DFT results

formula; symmetry; case; method; remark; result; experiment
Mg3PdCu8; P-4m2; +2.25% shear strain between [100] and [001]; revPBE; -; electronic DOS in a window of about ±0.4 eV centered on the Fermi energy 0.348 states/eV per atom; -
GeSi₂O₆; C222, #21; -; PET-OMat-S (machine-learned potential); -; average volume per atom 14.9 Å^3/atom; -
In₂AlSb₃; I4̄m2, #119; -; r2SCAN; -; average volume per atom 33.2 Å^3/atom; -
wurtzite InSb; P63mc; -; PBEsol; -; average volume per atom 35.1 Å^3/atom; InSb (F-43m): volume = 34.12 Å³/atom (diffraction)
Ag₂FeNiO₄; C2/c, #15; -; r2SCAN; -; total magnetic moment per atom 0.42 μB per atom; -
CoCl2; -; sheet; PBE; -; largest local magnetic moment (spin contribution) 2.467 μ_B; -
VPtTe₄; P2/m, #10; [001] axis strained by +1.5%, remaining dimensions unchanged; PBE+D3(BJ); -; total magnetic moment per atom 0.27 μB per atom; -
CoNi₃; P6₃/mmc, #194; -; PBEsol; -; ΔEf 0.02 eV atom⁻¹; -
Hg₄S₃Te; Cm, #8; -; Stillinger-Weber (force field); without LO-TO splitting; top zone-centre optical mode 340 cm-1; -
Ba₂OsCdC₆; Fm3̄m, #225; -; PBEsol; -; ΔEf 1.71 eV atom⁻¹; -
VCrRu₂N₄; P3m1, #156; -; SevenNet-l3i5 (machine-learned potential); doubtful: it relaxed to a cell whose proportions differ from the given one's by over 8%; softest optical mode frequency at q = 0 (negative if unstable) -70.29 cm-1; -
La₂FeAlO₆; C2/m, #12; -; RPBE; -; largest local magnetic moment (spin contribution) 4.042 μ_B; -
TaNb₂VN₄; R3m, #160; -; PBE; -; ΔEf -0.95 eV atom⁻¹; -
GeSi₅N₈; Pm, #6; under uniaxial strain of -1% in the [100] direction; GFN1-xTB (tight binding); -; average volume per atom 11.5 Å^3/atom; -
Ti₃Ta₃Al₂C₄; P3̄m1, #164; -; PBE; -; average volume per atom 13.1 Å^3/atom; -
CdI2-type MgI₂; -; -; PET-OMat-S+D3(BJ) (machine-learned potential); -; "shear modulus (VRH average) 11.41 GPa; Young's modulus (Voigt–Reuss–Hill average) 28.25 GPa; second-order elastic constant C11 51.55 GPa; second-order elastic constant C12 12.32 GPa; second-order elastic constant C13 5.26 GPa; second-order elastic constant C33 24.94 GPa"; -
Al2GeSiO7; Cm; -; r2SCAN; -; average volume per atom 10.4 Å^3/atom; -
InGaAl₂S₆; Cm, #8; -; vdW-DF-cx; doubtful; hole eff. mass (directional harmonic avg.) 1.027 m₀; -
CdZnO₂; R3m, #160; -0.5% isotropic strain within the (112̄0) plane; PBE+D4; -; average volume per atom 14.2 Å^3/atom; -
In₃Ga₅N₈; Pm, #6; -; MACE-MPA-0 (machine-learned potential); -; average volume per atom 13.1 Å^3/atom; -
Pb₂SrIrO₆; Fm3̄m, #225; -; PBE; doubtful: it includes the strain energy of another functional's geometry; ΔEf -1.17 eV atom⁻¹; -
Cs2AuScCl6; P-3m1; -; PBE+U; -; calculated Eg^dir 2.218 eV; -
ZnCdW₂O₈; P2, #3; -; r2SCAN; -; average volume per atom 11.9 Å^3/atom; -
rock salt AgCl; Fm3̄m, #225; -3% isotropic strain within the (111) plane; GW (G₀W₀@PBE); -; calculated band gap 2.30 eV; unstrained AgCl (rock-salt, Fm-3m): band gap = 3.3 eV (indirect)